{"compound": "Ca2CuO3", "space_group": "Immm", "method": "r2SCAN", "P-wave velocity [km/s]": 7.17, "transverse sound velocity [km/s]": 4.07, "θ_D [K]": 571, "lab value": "Debye temperature = 513 K (polycrystal, calorimetric, heat capacity fit)"}
{"compound": "Ba2NiWO6", "space_group": "Fm-3m", "method": "LAK", "P-wave velocity [km/s]": 5.60, "transverse sound velocity [km/s]": 3.07, "θ_D [K]": 424}
{"compound": "rocksalt RbBr", "space_group": "Fm3̄m", "method": "LDA", "P-wave velocity [km/s]": 2.81, "transverse sound velocity [km/s]": 1.48, "θ_D [K]": 136, "lab value": "longitudinal speed of sound = 2.585 km/s (rock salt, single crystal, 295 K, Hill average of single-crystal constants, ultrasonic pulse), transverse speed of sound = 1.382 km/s (NaCl structure, polycrystal, derived from elastic constants and density, VRH average), Debye temperature = 131 K (calorimetric, low-temperature limit)"}
{"compound": "Os₂KO₆", "space_group": "Fd3̄m", "method": "LAK", "P-wave velocity [km/s]": 5.94, "transverse sound velocity [km/s]": 3.48, "θ_D [K]": 470, "lab value": "Debye temperature = 280 K (β-pyrochlore)"}
{"compound": "Heusler LiPd2Ge", "space_group": "Fm-3m", "method": "revPBE", "P-wave velocity [km/s]": 4.24, "transverse sound velocity [km/s]": 1.87, "θ_D [K]": 245, "lab value": "Debye temperature = 244 K (from the heat capacity's T³ term, on a polycrystal)"}
{"compound": "BaIrO3", "space_group": "Pm-3m", "method": "RPBE", "P-wave velocity [km/s]": 4.72, "transverse sound velocity [km/s]": 2.28, "θ_D [K]": 315, "lab value": "BaIrO3 (3C): Debye temperature = 335 K (calorimetric, low-temperature specific heat)"}
{"compound": "ZrSiS", "space_group": "P4/nmm", "method": "revPBE", "P-wave velocity [km/s]": 6.93, "transverse sound velocity [km/s]": 4.17, "θ_D [K]": 526}
{"compound": "hexagonal Sc3In", "space_group": "P63/mmc", "method": "vdW-DF3-opt2", "P-wave velocity [km/s]": 5.13, "transverse sound velocity [km/s]": 2.96, "θ_D [K]": 346, "lab value": "Debye temperature = 343 K (from elastic constants, sound velocity)"}
{"compound": "Cu₂CaBa₂Tl₂O₈", "space_group": "I4/mmm", "method": "RPBE", "P-wave velocity [km/s]": 4.10, "transverse sound velocity [km/s]": 2.28, "θ_D [K]": 298, "lab value": "Debye temperature = 254 K (Tl-2212, polycrystal, calorimetric, low-temperature limit, low-temperature specific heat)"}
{"compound": "SmCrO3", "space_group": "Pnma", "method": "PBE+D3", "P-wave velocity [km/s]": 6.50, "transverse sound velocity [km/s]": 3.52, "θ_D [K]": 520}
{"compound": "La₂O₆S", "space_group": "C2/c", "method": "PBE", "P-wave velocity [km/s]": 5.27, "transverse sound velocity [km/s]": 2.61, "θ_D [K]": 359, "lab value": "Debye temperature = 360 K (powder, calorimetric, common value for Y, La and Eu compounds, +/-50 K, heat-pulse calorimetry)"}
{"compound": "zinc-blende AlP", "space_group": "F-43m", "method": "r2SCAN+D3", "P-wave velocity [km/s]": 8.26, "transverse sound velocity [km/s]": 4.67, "θ_D [K]": 562, "lab value": "Debye temperature = 687 K (300 K)"}
{"compound": "Ni₃TeO₆", "space_group": "R3", "method": "revPBE+D3", "remark": "D3 may have made this false", "P-wave velocity [km/s]": 6.58, "transverse sound velocity [km/s]": 3.38, "θ_D [K]": 515}
{"compound": "BaMn2P2", "space_group": "I4/mmm", "method": "optB86b-vdW", "P-wave velocity [km/s]": 5.32, "transverse sound velocity [km/s]": 2.99, "θ_D [K]": 373, "lab value": "Debye temperature = 348 K (ThCr2Si2-type tetragonal, single crystal, calorimetric, low-temperature heat capacity)"}
{"compound": "LuCoC2", "space_group": "Amm2", "method": "optB88-vdW", "P-wave velocity [km/s]": 5.76, "transverse sound velocity [km/s]": 3.26, "θ_D [K]": 474, "lab value": "Debye temperature = 444 K (orthorhombic CeNiC2-type, calorimetric, low temperature specific heat)"}
{"compound": "rocksalt NaF", "method": "r2SCAN", "P-wave velocity [km/s]": 5.99, "transverse sound velocity [km/s]": 3.54, "θ_D [K]": 507, "lab value": "longitudinal speed of sound = 5.66 km/s (rock salt, polycrystal), transverse speed of sound = 3.34 km/s (rock salt, polycrystal), Debye temperature = 492 K (cubic, single crystal)"}
{"compound": "tetragonal TlSe", "method": "vdW-DF-cx", "P-wave velocity [km/s]": 2.40, "transverse sound velocity [km/s]": 1.34, "θ_D [K]": 146, "lab value": "Debye temperature = 180 K (tetragonal)"}
{"compound": "Lu", "space_group": "P63/mmc", "method": "rev-vdW-DF2", "P-wave velocity [km/s]": 3.04, "transverse sound velocity [km/s]": 1.82, "θ_D [K]": 197, "lab value": "longitudinal speed of sound = 2.765 km/s (293 K), transverse speed of sound = 1.574 km/s (293 K), Debye temperature = 183.2 K (calorimetric, value at 0 K)"}
{"compound": "hcp Tl", "method": "revPBE", "P-wave velocity [km/s]": 1.68, "transverse sound velocity [km/s]": 0.721, "θ_D [K]": 74.1, "lab value": "longitudinal speed of sound = 1630 m/s, or 1.63 km/s (hcp), transverse speed of sound = 480 m/s, Debye temperature = 78.5 K (calorimetric, low-temperature limit)"}
{"compound": "NiYC₂", "space_group": "Amm2", "method": "revPBE+D3", "P-wave velocity [km/s]": 7.14, "transverse sound velocity [km/s]": 4.20, "θ_D [K]": 603, "lab value": "NiYC2 (Cm): Debye temperature = 620 K (polycrystal, calorimetric, relaxation calorimetry)"}
{"compound": "corundum (Al₂O₃)", "method": "PBE", "P-wave velocity [km/s]": 10.5, "transverse sound velocity [km/s]": 6.14, "θ_D [K]": 980, "lab value": "longitudinal speed of sound = 10.86 km/s (sapphire), transverse speed of sound = 6.4 km/s (corundum), Debye temperature = 1029 K (corundum, polycrystal, 298 K, from elastic constants)"}
{"compound": "Co₃CeB₂", "space_group": "P6/mmm", "method": "r2SCAN", "P-wave velocity [km/s]": 6.58, "transverse sound velocity [km/s]": 3.83, "θ_D [K]": 568, "lab value": "Debye temperature = 505 K (calorimetric, T^3 term of low-temperature specific heat)"}
{"compound": "zincblende GaP", "space_group": "F4̄3m", "method": "LDA", "P-wave velocity [km/s]": 6.21, "transverse sound velocity [km/s]": 3.62, "θ_D [K]": 441, "lab value": "longitudinal speed of sound = 6.32 km/s (298 K), transverse speed of sound = 3.75 km/s, Debye temperature = 446 K (sphalerite)"}
{"compound": "filled skutterudite Os₄LaSb₁₂", "method": "AM05", "P-wave velocity [km/s]": 4.40, "transverse sound velocity [km/s]": 2.43, "θ_D [K]": 279, "lab value": "Debye temperature = 270 K (single crystal, calorimetric, relaxation calorimetry)"}